formula; symmetry; case; functional; remark; result; expt.
MnTiTe4; C2/m; -; rev-vdW-DF2; -; volume 26.0 Å³/atom; -
C26H12Se8; P-1; on the lattice of C26H12S8; TM; -; electron effective mass 2.57 m_e; -
BaAg2SiSe2Te2; Fmm2; +2% uniaxial strain along [001]; HSE06 hybrid DFT; -; "calculated smallest direct gap 1.536 eV; energy relative to the unstrained cell 0.738 meV/atom; uniaxial stress, positive in tension 0.409 GPa"; -
V2TiSrO8; C2/m; -; PET-MAD-S 1.6+D3(BJ) (machine-learned potential); -; lowest optical phonon at the zone centre (negative if imaginary) 21.17 cm⁻¹; -
BeHg2SeTe2; P3m1; -; r2SCAN meta-GGA; -; volume 29.3 Å³/atom; -
Fe3LiC; Pm-3m; -; DFT-LDA; doubtful: it includes the strain energy of another functional's geometry; formation energy 0.07 eV/atom; -
Al3GaInO8; Cm; -; GGA-PBEsol; -; volume 10.4 Å³/atom; -
Zn5MgO6; C222; +1.6% biaxial strain in the (010) plane; rigid-ion Morse (force field); -; "energy relative to the unstrained cell 1.316 meV/atom; mean in-plane stress, positive in tension 1.066 GPa"; -
Sn4TeS7; P3m1; -; r2SCAN-L; -; electron effective mass 0.47 m_e; -
ZrMn6GaSn5; P-6m2; on the lattice of ZrMn6GaPb5; optPBE-vdW; -; "density of states within about 0.4 eV of the Fermi level 0.717 states/eV per atom; spin polarisation near the Fermi level -17.23 %; largest spin moment on one atom 2.500 μB"; -
Sn4GeSiC2; Pm; at 2 GPa; GGA-PBEsol; -; density of states within about 0.2 eV of the Fermi level 0.232 states/eV per atom; -
AuCu3S2; R32; -; r2SCAN meta-GGA; -; formation energy -0.17 eV/atom; -
GaBPAs; R3m; +2.4% biaxial strain in the (0001) plane; HSE06 hybrid DFT; -; volume 17.6 Å³/atom; -
NiCdRbCsF6; F-43m; spins ferromagnetic; HSE06 hybrid DFT; -; largest spin moment on one atom 1.804 μB; -
Au3Pd3Mn2; Pmmm; -; DFT-LDA; -; magnetic moment 1.14 μB/atom; -
CoHf6Te2; P-62m; -; OFR2; -; volume 19.9 Å³/atom; -
HfScP2; P4/mmm; -; GGA-PBEsol; without LO-TO splitting; highest zone-center phonon 370 cm-1; -
GaCdAg6; P4/mmm; -; GGA-PBEsol; -; bulk modulus 110 GPa; -
Ag2Lu; P6/mmm; -; HSE06 hybrid DFT; -; lowest optical phonon at the zone centre (negative if imaginary) 60.77 cm⁻¹; -
CuBa2O3; Immm; -; r2SCAN meta-GGA; -; volume 17.0 Å³/atom; -
Pd8Ir; I4/mmm; -; PBEsol+DMFT; -; "largest lasting moment of a d shell in the paramagnet 0.081 μB; largest instantaneous moment of a d shell 0.743 μB; mass enhancement of the quasiparticles 1.111"; -
AlGa2In2Sb5; C2; -; r2SCAN meta-GGA; -; formation energy -0.23 eV/atom; -
Al3NiRhPt; I4/mmm; -; SCAN+rVV10; -; density of states within about 0.4 eV of the Fermi level 0.359 states/eV per atom; -
NiLi2Br5; Cm; -; GGA-PBEsol; doubtful: the gap is so narrow that the bands may be crossed or inverted; calculated band gap 0.09 eV; -
Ba5Sb2OS; P4/mmm; -; GGA-PBEsol; -; "hole mass (harmonic mean over directions) 0.209 m_e; shear modulus (Hill average) 22.02 GPa; Young's modulus (Hill average) 55.53 GPa; elastic constant C11 73.89 GPa; elastic constant C12 19.51 GPa"; -
TaPd; P4/nmm; -; LDA+SOC; -; "elastic constant C13 188.8 GPa; elastic constant C33 332.4 GPa; elastic constant C44 126.0 GPa; Poisson's ratio (Hill average) 0.368"; -
HfCaN2O8; P-3; -; GGA-PBEsol; doubtful; hole mass (harmonic mean over directions) 1.739 m_e; -
Ti5GeSi2; I4/mcm; -; rMS-RPBEl; doubtful: it includes the strain energy of another functional's geometry; formation energy -0.72 eV/atom; -
HfS2; Pca21; -; HSE06 hybrid DFT; -; calculated smallest direct gap 2.314 eV; -
BiO2 (bismuth dioxide); C2/c; +3% biaxial strain in the (100) plane, other dimensions held; r2SCAN meta-GGA; -; calculated band gap 1.35 eV; unstrained BiO2 (C2/c): band gap = 2.0 eV (powder)
YCo2Ge2; I4/mmm; -; HSE06 hybrid DFT; -; density of states within about 0.4 eV of the Fermi level 0.256 states/eV per atom; -
Ga5N3As2; C2; -; r2SCAN meta-GGA; -; hole mass (harmonic mean over directions) 0.231 m_e; -